## fcc La (Fm-3m)
MACE-MPA-0 (machine-learned potential) results
average volume per atom: 36.8 Å³/atom
experimental value: volume 37.03 Å³/atom (diffraction)

## Ag2ZnSiS2Se2 (P1)
r²SCAN results
average volume per atom: 22.3 Å³/atom

## monoclinic TaV5 (No. 10)
HSE06 results
remark: doubtful: it relaxed to a cell whose proportions differ from the given one's by over 8%
average volume per atom: 14.0 Å³/atom

## monoclinic Nb5TiC6 (No. 12)
PBEsol results
average volume per atom: 10.8 Å³/atom

## cubic BaMgGe (No. 198)
PBEsol results
average volume per atom: 31.0 Å³/atom
experimental value: BaMgGe (P4/nmm): volume 28.42 Å³/atom (diffraction)

## tetragonal SrCa3Ag2Pd2 (No. 115)
MACE-MPA-0 (machine-learned potential) results
average volume per atom: 24.8 Å³/atom

## orthorhombic NiPt2AgCu4 (No. 25)
r²SCAN results
average volume per atom: 13.1 Å³/atom

## orthorhombic FePd2Mn3Ni9 (No. 44)
PBEsol results
average volume per atom: 11.5 Å³/atom

## tetragonal Rh3Ni4 (No. 139)
PBEsol results
average volume per atom: 11.9 Å³/atom

## monoclinic YS2 (No. 14)
r²SCAN results
average volume per atom: 20.2 Å³/atom

## trigonal Rb3RhCl6 (No. 164)
SevenNet-0 (machine-learned potential) results
average volume per atom: 36.7 Å³/atom

## Na3CrSiCO7 (P21/m)
PET-OMat-S+D3(BJ) (machine-learned potential) results
average volume per atom: 11.6 Å³/atom

## tetragonal W3RuIr2 (No. 123)
PET-OMat-S (machine-learned potential) results
average volume per atom: 15.1 Å³/atom

## monoclinic TaNb3Co4P4 (No. 6)
SevenNet-l3i5 (machine-learned potential) results
average volume per atom: 12.9 Å³/atom

## monoclinic Bi2Se2Te (No. 8)
rev-vdW-DF2 results
average volume per atom: 30.8 Å³/atom
experimental value: Bi2Se2Te (R-3m): volume 29.43 Å³/atom (diffraction)

## cubic Al4Sb3P (No. 215)
HSE06 results
average volume per atom: 26.9 Å³/atom